Calculated properties

Formula & Symmetry & System & Method & Remark & Result & observed \\
\hline
LiMgC$_{12}$ & #191 & - & DFT (PBE) & without LO-TO splitting & top zone-centre optical mode 1441 cm^-1 & - \\
InGa2AlP4 & Pm & - & GW (G0W0@PBE) & - & calculated smallest valence-to-conduction band gap at the same k-point 1.843 eV & - \\
SnMoSe$_{4}$ & #164 & - & rev-vdW-DF2 & - & V/N 22.8 Å³/atom & - \\
MgPb2S2Se & Imm2 & - & DFT (PBEsol) & - & longest Mg bond length in the first coordination shell 2.939 angstrom & - \\
ScAlP$_{2}$ & #156 & - & PET-OMat-S (machine-learned potential) & - & min. optical phonon freq. at Γ (imag. as negative) 68.73 cm^-1 & - \\
InTe & #160 & - & DFT-LDA & - & V/N 34.2 Å³/atom & InTe (Fm-3m): volume = 29.22 Å³/atom (diffraction) \\
W$_{2}$Mo & #164 & +0.75% biaxial strain parallel to (0001) & SCAN & - & average DOS within approximately ±0.2 eV of the Fermi level 0.451 states/eV per atom; avg. Fermi velocity v$_{F}$ 8.378 10⁵ m/s & - \\
CdGeBr$_{6}$ & #146 & - & DFT-LDA & - & calculated smallest valence-to-conduction band gap at the same k-point 1.228 eV & - \\
SiO2 & P6322 & +1.5% biaxial strain in the (11-20) plane, other dimensions held & DFT (r2SCAN) & - & electron band mass 0.57 m₀ & SiO2 (amorphous): electron mass = 0.5 m_e (film, tunnelling effective mass, thermally grown thin oxide, Fowler-Nordheim tunnelling) \\
Na3AsSe3 & R3c & - & DFT (r2SCAN) & - & calculated band gap E$_{g}$ 1.99 eV & - \\
chalcopyrite CdGeP$_{2}$ & #122 & -0.75% uniaxial strain parallel to [100] & HSE06@PBE & - & calculated band gap E$_{g}$ 1.58 eV & unstrained CdGeP2 (I-42d): band gap = 1.8 eV \\
LiLaSb$_{2}$O$_{7}$ & #119 & - & DFT (PBEsol) & doubtful: the gap is so narrow that the bands may be inverted & electron band mass 0.22 m₀ & - \\
Pb$_{2}$TeSeO$_{6}$ & #6 & - & PBE0@PBE & - & calculated band gap E$_{g}$ 4.31 eV & - \\
BaPbTi$_{2}$O$_{6}$ & #123 & - & DFT (PBEsol) & - & V/N 12.4 Å³/atom & - \\
RbSr2AsBr2 & P-6m2 & - & DFT (PBEsol) & - & bulk modulus K 25 GPa & - \\
Pb$_{2}$SeTe & #6 & +3% biaxial strain parallel to (010) & DFT (r2SCAN) & - & longest Se bond length in the first coordination shell 3.572 angstrom; strain perpendicular to the (010) plane -1.915 % & - \\